Simulation summary

Fe4O3F5 [Amm2], -1.5% uniaxial strain parallel to [010] by SevenNet-l3i5 (machine-learned potential) → average volume per atom 11.7 Å3/atom
In4GaAlSb6 [Cm] by DFT-PBEsol → average volume per atom 32.7 Å3/atom
Zn2InScO5 [P63/mmc] by SevenNet-l3i5 (machine-learned potential) → average volume per atom 13.0 Å3/atom
LaF3 (lanthanum trifluoride) [P-3m1], pressure: 12 GPa by AM05 → average volume per atom 15.4 Å3/atom [measured: LaF3 (P-3c1) at ambient pressure: volume 13.74 Å³/atom (diffraction)]
Bi2Te2S [R-3m] by r2SCAN+rVV10 → average volume per atom 31.9 Å3/atom [measured: volume 32.29 Å³/atom (diffraction)]
CdZrCSe [P3m1] by DFT-PBEsol → average volume per atom 21.8 Å3/atom
Zn4SSe2Te [P3m1], +2.4% biaxial strain in the (0001) plane by PET-OMat-S (machine-learned potential) → average volume per atom 25.1 Å3/atom
La2ScAlSe6 [P4/mmm] by SevenNet-l3i5+D3(BJ) (machine-learned potential) → average volume per atom 24.5 Å3/atom
Ga3AlAs4 [Pm] by PET-OMat-S (machine-learned potential) → average volume per atom 23.7 Å3/atom
La4Y2O9 [C2/m], under biaxial strain of -0.75% in the (001) plane by PET-OMat-S (machine-learned potential) → average volume per atom 15.4 Å3/atom
wurtzite indium(III) nitride [P63mc], under biaxial strain of +3% in the (0001) plane by DFT-r2SCAN → average volume per atom 16.2 Å3/atom [measured: unstrained InN (P63mc): volume 15.39 Å³/atom (diffraction)]
Sn2S3Se [Pmc21] by PBE+D3(BJ) → average volume per atom 23.4 Å3/atom
PtBi2 [I4/mmm], +1% biaxial strain in the (001) plane by PBE+D3(BJ) → average volume per atom 24.4 Å3/atom [measured: unstrained PtBi2 (Pa-3): volume 25.09 Å³/atom (diffraction)]
trigonal tellurium [P3121], +1.5% uniaxial strain parallel to [1-100] by DFT-PBEsol → average volume per atom 32.3 Å3/atom [measured: unstrained Te (P3121): volume 34.00 Å³/atom (diffraction)]
MgZnAs2O7 [C2], C2 ordering, 33% unlike pairs by SevenNet-0+D3(BJ) (machine-learned potential) (remark: doubtful: the cells may differ in a second way, such as a distortion that only some of them made, so their differences needn't come from the stated change) → average volume per atom 12.0 Å3/atom
Cu2OSe [R-3m] by DFT-PBEsol → average volume per atom 12.3 Å3/atom